DFT results

LDA run on KBr (Pm-3m) finished: mean clamped-ion dielectric constant = 3.132, zero-frequency electronic refractive index (directional average) = 1.770, n_e − n_o = 0.000 [observed: KBr (Fm-3m): refractive index 1.56 (at 587.6 nm, 295 K); KBr (NaCl structure, Fm-3m): electronic permittivity 2.33 (square of refractive index)]
r²SCAN run on MoSSe, atomically thin sheet (remark: doubtful) finished: CBM depth below vacuum = 3.68 eV
r2SCAN+rVV10 run on PbIn2S2Te2 (R3m) finished: calculated energy gap = 0.00 eV
PBEsol run on Al3As2Sb (Imm2) (remark: without LO-TO splitting) finished: highest optical phonon frequency at Γ = 350 cm⁻¹
r²SCAN run on SiS2 (P6222) finished: m_e* = 0.34 mₑ
LDA run on BaZnOS (No. 63), under uniaxial strain of -1% in the [100] direction finished: average volume per atom = 18.4 Å³/atom [observed: unstrained BaZnOS (Cmcm): volume 19.47 Å³/atom (240 K, diffraction)]
PBE run on MgGeO3 ilmenite finished: D_calc = 4.777 g/cc, mean nearest-neighbour distance = 1.920 angstrom, unit cell dimension a = 5.010 angstrom, c = 13.91 angstrom, ⟨d⟩ from the Ge site to its 3 NNs = 1.890 angstrom [observed: density 4.97 g/cm³ (ilmenite), a = 4.936, c = 13.76 Å (ilmenite, high-pressure form)]
MACE-MPA-0 (machine-learned potential) run on W2GeSiO8 (No. 65) finished: softest optical mode frequency at q = 0 (negative if unstable) = 99.89 cm⁻¹
PBE run on NbRuN2Br2 (No. 187) (remark: doubtful: it includes the strain energy of another functional's geometry) finished: formation enthalpy = 0.12 eV per atom
PET-OMat-S (machine-learned potential) run on CsLaSn2S6 (No. 123) finished: softest optical mode frequency at q = 0 (negative if unstable) = -89.71 cm⁻¹
HSE06@PBE run on 1T-HfS2 (P-3m1), +1.6% biaxial strain in the (0001) plane finished: calculated energy gap = 1.86 eV [observed: unstrained HfS2 (1T layered, P-3m1): band gap 2.0 eV]
PBEsol+U run on Ba2SnTiO6 (P4mm) finished: average volume per atom = 13.6 Å³/atom
GFN1-xTB (tight binding) run on zinc-blende SiGe (F-43m) finished: energy relative to wurtzite = -12.77 meV atom⁻¹
PW91 run on KOs2S6 (No. 227) finished: electronic density of states near the Fermi level (within about 0.4 eV) = 0.926 states/eV per atom
PBEsol run on BaCaF2Br2 (No. 160) finished: formation enthalpy = -3.01 eV per atom
PBEsol run on Sn2GeSi3N8 (No. 6), -1% (001) biaxial strain (remark: doubtful) finished: m_h* (harmonic average over directions) = 3.685 mₑ
r²SCAN run on Cu2InGaSe4 (No. 82) finished: calculated direct band gap = 0.313 eV
PBE run on TiVC2 (No. 166), -3% (11-20) biaxial strain finished: out-of-plane strain normal to (11-20) = 1.737 %
PBEsol run on wurtzite SiC, initialized in the wurtzite phase (remark: doubtful: it includes the strain energy of another functional's geometry) finished: formation enthalpy = -0.25 eV per atom [observed: SiC (phase not stated): formation enthalpy -65.3 kJ/mol (298 K)]
r²SCAN run on GaAlP2 (P3m1), at 8 GPa (remark: without LO-TO splitting) finished: highest optical phonon frequency at Γ = 495 cm⁻¹
r2SCAN+D3(BJ) run on KF (Fm-3m), +2.4% biaxial strain in the (001) plane finished: average volume per atom = 19.2 Å³/atom [observed: unstrained KF (Fm-3m): volume 19.11 Å³/atom (diffraction)]
rev-vdW-DF2 run on NbMoSe4 (No. 8) finished: electronic density of states near the Fermi level (within about 0.2 eV) = 0.620 states/eV per atom
PBE run on orthorhombic PbHfO3 (No. 55) finished: calculated direct band gap = 2.742 eV [observed: band gap 3.4 eV (perovskite, optical measurement)]
rSCAN run on alpha-Ti finished: electronic density of states near the Fermi level (within about 0.2 eV) = 0.846 states/eV per atom
LDA run on Ba2ZrTiO6 (No. 225), under 15 GPa finished: average volume per atom = 12.4 Å³/atom
PBE+D3(BJ) run on 2H-AlN, under 9 GPa finished: m_h* (harmonic average over directions) = 0.673 mₑ
r²SCAN run on BaSrZr2O6 (No. 160) finished: calculated direct band gap = 3.890 eV
PBE run on BaSrRu2O6 (Amm2) finished: electronic density of states near the Fermi level (within about 0.2 eV) = 0.605 states/eV per atom, spin polarization P close to the Fermi level = -8.60 %, max. atomic spin moment m_s = 0.258 μB
PBEsol run on InGaSe2, atomically thin sheet, both in-plane lattice constants changed by +3% finished: mean nearest-neighbour distance = 2.535 angstrom, thickness between the outermost atoms = 5.156 angstrom, minimum first-shell coordination distance d_min of Ga = 2.476 angstrom, distance from Ga to its farthest first-shell neighbor = 2.522 angstrom
PBEsol run on MgCdZnO3 (No. 164), P-3m1-ordered, unlike-pair fraction 0% finished: D_calc = 6.476 g/cc, mean nearest-neighbour distance = 2.168 angstrom, unit cell dimension a = 3.097 angstrom, c = 15.44 angstrom
PBEsol run on tetragonal SrTiO3 (No. 140) finished: calculated direct band gap = 1.973 eV [observed: band gap 3.2 eV (single crystal, 4.2 K, spectroscopic ellipsometry)]
PBEsol run on Ge3Hf3N8 (No. 174), +2% (0001) biaxial strain finished: calculated direct band gap = 1.485 eV